Simulation summary

intermetallic MoCo2CuAl4 [R-3m]
functional: DFT (PBEsol)
cell volume per atom: 12.7 Å^3/atom

intermetallic In2Au2Sn3 [I4/mmm], +0.5% uniaxial deformation along [010]
functional: PET-OMat-S (machine-learned potential)
cell volume per atom: 24.7 Å^3/atom

MgZn3Se2Te2 [P3m1]
functional: TASK
electron band mass: 0.20 m₀

C4H12F4O2S2Sn2 [P-1]
functional: HSE06+D3
theoretical E_gap: 5.15 eV

MnAs2O6 [P-31m]
functional: DFT-LDA
maximum site-projected spin moment: 4.540 μB

BAl2P2As [P3m1]
functional: WC
hole effective mass (harmonic mean over directions): 0.316 m₀

NbRu6Si5 [Cmmm]
functional: DFT (PBEsol)
cell volume per atom: 12.9 Å^3/atom

Cs3RbK2Bi2 [P3m1]
functional: mBEEF
remark: doubtful: it includes the strain energy of another functional's geometry
formation energy: -0.41 eV per atom

C8H5NiS5 [P2_1], external pressure of 3 GPa
functional: HSE06+D3(BJ)
maximum site-projected spin moment: 0.508 μB

Li2Sn3GeTe6 [C2/m]
functional: PET-OMAD-S (machine-learned potential)
bulk modulus K: 43 GPa

HfTaF6 [Fm-3m]
functional: WC
remark: doubtful: the cell is unstable against strain in DFT
second-order elastic constant C11: 305.7 GPa
second-order elastic constant C12: 19.47 GPa
second-order elastic constant C44: -8.27 GPa

intermetallic IrSn2 [I4/mcm]
functional: BEEF-vdW
remark: doubtful: it includes the strain energy of another functional's geometry
formation energy: -0.17 eV per atom

Ga5AlN4P2 [R3]
functional: DFT (PBEsol)
formation energy: -0.44 eV per atom

Heusler MnCo2Ge, under biaxial strain of +0.8% in the (001) plane
functional: DFT (r2SCAN)
cell volume per atom: 11.6 Å^3/atom

ordered GeSe0.5Te0.5 [Pmn2_1]
functional: DFT-LDA
electron band mass: 0.32 m₀

intermetallic SrAgAl3Ga3 [P4mm]
functional: AM05
theoretical E_gap: 0.00 eV

intermetallic Ta4Pd [Fmmm]
functional: MACE-MPA-0 (machine-learned potential)
remark: without LO-TO splitting
highest phonon wavenumber at q = 0 (without LO–TO splitting): 140 cm⁻¹

B2 MnPd [Pm-3m], -1.2% biaxial strain in the (001) plane
functional: hybrid DFT (HSE06)
remark: not the ground state
electronic density of states near the Fermi level (within about 0.2 eV): 0.309 states/eV per atom
spin polarization ratio near the Fermi energy: -11.01 %
maximum site-projected spin moment: 4.486 μB
avg. in-plane stress (+ = tension): 1.783 GPa
experiment: unstrained MnPd (P4/mmm): ordered moment = 4.4 μB (for Mn, neutron diffraction)

TiMo2AlC2 [P63/mmc]
functional: MS1
theoretical E_gap: 0.00 eV

Hf2TaV3C4 (hafnium tantalum vanadium carbide) [P-3m1], cell parameters taken from Ti2TaV3C4
functional: optB88-vdW+SOC
theoretical E_gap: 0.00 eV

Nb2MoWSe8 (niobium molybdenum tungsten selenide) [Pm], under biaxial strain of +1% in the (001) plane
functional: DFT-LDA
electronic density of states near the Fermi level (within about 0.4 eV): 0.407 states/eV per atom

Sc2SiSe [R-3m]
functional: MACE-MPA-0 (machine-learned potential)
formation energy: -1.18 eV per atom

C6H4S4 [P-1], external pressure of 1 GPa
functional: r2SCAN+D3(BJ)
cell volume per atom: 13.2 Å^3/atom
experiment: C6H4S4 (P-1) at ambient pressure: volume = 14.46 Å³/atom (100 K, diffraction)

intermetallic MnCo3Al2 [P-3m1], +1.5% uniaxial deformation along [0001]
functional: DFT (PBEsol)
net spin moment: 0.68 μB/atom

In4AlP4Sb [Imm2], external pressure of 2 GPa
functional: DFT (r2SCAN)
energy at which optical absorption first reaches 10 per micrometre: 2.397 eV
reflectance (589 nm): 32.00 %
n at 589 nm: 3.580
n at 193 nm: 1.279
193 nm extinction coefficient: 2.522

intermetallic MnFeCo2Ni [Fmm2], under biaxial strain of -1.2% in the (001) plane
functional: DFT (r2SCAN)
net spin moment: 1.81 μB/atom

MgZnHg4Te6 (magnesium zinc mercury telluride) [Cm]
functional: DFT (r2SCAN)
cell volume per atom: 33.9 Å^3/atom

LaAlP2O6 [R-3m], external pressure of 10 GPa
functional: r2SCAN+D4
cell volume per atom: 10.7 Å^3/atom

C2N4O4S3 [C2/c]
functional: rVV10
cell volume per atom: 14.8 Å^3/atom
experiment: volume = 15.61 Å³/atom (293 K, diffraction)

CdTiN2 (cadmium titanium nitride) [I4_1/amd]
functional: mBEEF
cell volume per atom: 11.6 Å^3/atom

intermetallic Ti2CuAl2 [R3m], under uniaxial strain of +2% in the [0001] direction, other dimensions fixed
functional: PET-OMAD-S (machine-learned potential)
energy relative to the unstrained structure: 3.979 meV per atom
stress along the uniaxial loading direction (positive for tension): 3.877 GPa

K2Ag2CuPdS4 [Cm]
functional: r2SCAN+D3(BJ)
remark: doubtful: it includes the strain energy of another functional's geometry
formation energy: -0.60 eV per atom